Computed values

MoPdGeSi [Pmn21] was studied in HISS, where its DOS within ~0.2 eV of EF equals 0.382 states/eV per atom.

When PdTe2 (P-3m1) is measured, the band gap is 0 eV (C6, a metal, no gap). PdTe2 [P-3m1] was studied in LDA, where its theoretical band-gap energy equals 0.0 eV.

Cu2NbTiSi4 [No. 99] was studied in r²SCAN, where its ΔHf equals -0.5 eV/atom.

Within PET-OMat-S (machine-learned potential), YAcNa2Te3S [No. 6] is found to have a Voigt–Reuss–Hill shear modulus of 13.38 GPa, a VRH Young's modulus of 33.36 GPa, a highest Γ-point phonon frequency of the simulation cell of 212.5 cm-1, a ΔE_mix vs. P2/m Na2AcYS4 and P2/m Na2AcYTe4 of 29.80 meV/atom, a νH of 0.247 and a polycrystalline longitudinal elastic wave velocity vl of 2.867 km/s.

Within PET-MAD-S 1.6 (machine-learned potential), NbGaMg4O8 [No. 216] is found to have a lowest zone-center optical phonon frequency (negative if imaginary) of 152.1 cm-1, a direction-averaged lattice contribution to the thermal conductivity at 300 K of 11.49 W/m·K and a directionally averaged lattice thermal conductivity at 300 K without isotope scattering of 11.60 W/m·K.

Au2MgCa [No. 123] was studied in PET-MAD-S 1.6 (machine-learned potential), where its Voigt–Reuss–Hill shear modulus equals 25.65 GPa, its VRH Young's modulus equals 68.04 GPa, its c11 equals 83.64 GPa, its c12 equals 52.72 GPa, its c13 equals 54.32 GPa and its c33 equals 101.4 GPa.

Experiment gives VYO4 (I41/amd) a thermal conductivity of 8.9 W/(m K) (in the basal plane, 295 K, quasi-one-dimensional flash method) and a thermal conductivity of 12.1 W/(m K) (along c, 295 K, quasi-one-dimensional flash method). Experiment gives VYO4 (zircon, I41/amd) a thermal conductivity of 9.6 W/(m K) (single crystal, along a, 300 K, undoped). Within r²SCAN, scheelite-type VYO4 is found to have a direction-averaged lattice contribution to the thermal conductivity at 300 K of 7.346 W/m·K, a phonon thermal conductivity perpendicular to the c-axis at 300 K of 7.776 W/m·K, a κph ∥ c at 300 K of 6.485 W/m·K and a directionally averaged lattice thermal conductivity at 300 K without isotope scattering of 7.349 W/m·K.

PbSnHgMgP4 [No. 82] was studied in HSE06, where its conduction-band effective mass equals 0.07 m0.

When V3B4 (Immm) is measured, the formation enthalpy is -486.6 kJ/mol (298 K). Within AM05, V3B4 [Immm] (remark: doubtful: it includes the strain energy of another functional's geometry) is found to have a ΔHf of -0.9 eV/atom.

Within r²SCAN, HfPtGe [Pnma] is found to have a total-energy difference E − E_F-43m of 108.2 meV/atom.

Within PET-OMAD-S (machine-learned potential), MoNbW8 [No. 2] ((001) in-plane biaxial strain of -4.5%, no out-of-plane cell relaxation) is found to have an energy difference ΔE with respect to the unstrained lattice of 140.7 meV/atom and a mean in-plane stress (negative in compression) of -35.45 GPa.

In the lab, PtCu3 (Pm-3m) shows a band gap of 0 eV (ordered L1_2, metallic, no gap). L12 PtCu3 was studied in MS2, where its theoretical band-gap energy equals 0.0 eV.